[DFT-r2SCAN] GaFe2AsO6 (No. 146): maximum atom-resolved spin moment = 4.040 μB
[DFT-PBEsol] Gd3RuO7 (gadolinium ruthenium oxide) (No. 63), biaxial ε_∥ = -1.5%, (010) plane: maximum atom-resolved spin moment = 6.796 μB, energy relative to the unstrained structure = 6.628 meV/atom, mean biaxial stress (tension positive) = -5.326 GPa
[PBEsol+SOC] KNp2Te6 (potassium neptunium telluride) (No. 71): maximum atom-resolved spin moment = 3.078 μB, largest single-atom μ_orb (magnitude) = 3.297 μB
[DFT-HSE06] La3CeCu2O8 (Amm2), at 4 GPa: maximum atom-resolved spin moment = 0.042 μB
[revPBE0] CuFeAg2P2O8 (No. 81), under uniaxial strain of +1.5% in the [001] direction (remark: doubtful: it relaxed to a cell whose proportions differ from the given one's by over 8%): maximum atom-resolved spin moment = 3.553 μB, energy relative to the unstrained structure = 0.196 meV/atom, uniaxial stress (tension positive) = 0.292 GPa
[DFT-HSE06] MnGe4Se5 (No. 79) (remark: not the ground state): maximum atom-resolved spin moment = 4.471 μB
[DFT-HSE06] SrIrRhO6 (P-31m) (remark: doubtful: the run may have ended in a false, metastable or unconverged electronic or spin state): maximum atom-resolved spin moment = 0.521 μB
[PBEsol+SOC] Zr2Pr2O5S2 (No. 139): maximum atom-resolved spin moment = 1.853 μB, largest single-atom μ_orb (magnitude) = 1.658 μB
[DFT-HSE06] VPt2S6 (R-3), spins alternating (10-10) planes: maximum atom-resolved spin moment = 1.077 μB
[DFT-PBEsol] intermetallic CoCu (No. 221): maximum atom-resolved spin moment = 1.428 μB
[DFT-PBEsol] intermetallic UNiGa5 (No. 123) (remark: not the ground state; doubtful): maximum atom-resolved spin moment = 0.751 μB
[DFT-HSE06] RuGaO3 (R-3), on the lattice of RuAlO3: maximum atom-resolved spin moment = 0.878 μB
[HSE12s] SiMnSe4 (No. 12), (100) plane strained biaxially by +1%, remaining dimensions unchanged: maximum atom-resolved spin moment = 4.040 μB
[HSE12s] Mn6Al2O (manganese aluminum oxide) (No. 164): maximum atom-resolved spin moment = 4.140 μB
[DFT-HSE06] CrPtF6 (P-1), spins alternating (010) planes: maximum atom-resolved spin moment = 2.486 μB
[PBE+U] Ba2CoCrO5 (barium cobalt chromium oxide) (No. 46): maximum atom-resolved spin moment = 2.590 μB
[TASK] MnSc2TeO8 (No. 65), ferromagnetic: maximum atom-resolved spin moment = 3.150 μB, optical transition energy (median) = 6.930 eV
[HISS] C14H26NiO6 (No. 2): maximum atom-resolved spin moment = 1.771 μB
[DFT-HSE06] AgCr4MnSe8 (F-43m), -2.4% biaxial strain in the (001) plane: maximum atom-resolved spin moment = 4.349 μB
[DFT-HSE06] BaCoO2 (Cmme), +1.5% biaxial strain in the (010) plane, other dimensions held (remark: doubtful: the cells may be in different spin or electronic states, so their differences needn't come from the stated change): maximum atom-resolved spin moment = 2.626 μB
[DFT-HSE06] U3O8 (P-62m), started as P-62m: maximum atom-resolved spin moment = 0.590 μB
[DFT-HSE06] Ba2UCoO6 (barium uranium cobalt oxide) (No. 225): maximum atom-resolved spin moment = 2.584 μB
[DFT-r2SCAN] Ba2FePtN (barium iron platinum nitride) (No. 123), under 4 GPa pressure (remark: doubtful: differences from other cells or methods may come from unequal k-meshes, smearings or other settings): maximum atom-resolved spin moment = 2.364 μB
[DFT-PBEsol] V2OF5 (No. 5), (001) plane strained biaxially by -3.6%, remaining dimensions unchanged (remark: doubtful: differences from other cells or methods may come from unequal k-meshes, smearings or other settings): maximum atom-resolved spin moment = 1.090 μB
[HSEsol] ScVTa2O8 (scandium vanadium tantalum oxide) (No. 3): maximum atom-resolved spin moment = 1.850 μB
[MVS] LaCmBr3Cl3 (P-6), -3% uniaxial strain along [11-20]: maximum atom-resolved spin moment = 6.572 μB
[DFT-HSE06] Cs4IrS4 (cesium iridium sulfide) (No. 12), under uniaxial strain of +3% in the [100] direction (remark: not the ground state): maximum atom-resolved spin moment = 1.471 μB, energy relative to the unstrained structure = 1.529 meV/atom, uniaxial stress (tension positive) = 0.442 GPa
[MGGAC] CsScMnI6 (P312), -1.5% biaxial strain in the (0001) plane: maximum atom-resolved spin moment = 4.504 μB
[r²SCAN-L] gallium ferrite (No. 194), FM configuration: maximum atom-resolved spin moment = 4.055 μB [experimental value: FeGaO3 (Pna21): ordered moment = 3.9 μB (for Fe, Fe1 site)]
[DFT-HSE06] corundum-type vanadium sesquioxide, (11-20) plane strained biaxially by +1%, remaining dimensions unchanged: maximum atom-resolved spin moment = 1.899 μB [experimental value: unstrained V2O3 (R-3c): ordered moment = 1.2 μB (for V)]
[PBEsol+SOC] W2Fe3Si (tungsten iron silicide) (No. 194), FM configuration: maximum atom-resolved spin moment = 1.362 μB, largest single-atom μ_orb (magnitude) = 0.099 μB
[DFT-r2SCAN] CoCr2SnO6 (R3), on the lattice of MnCr2SnO6: maximum atom-resolved spin moment = 2.912 μB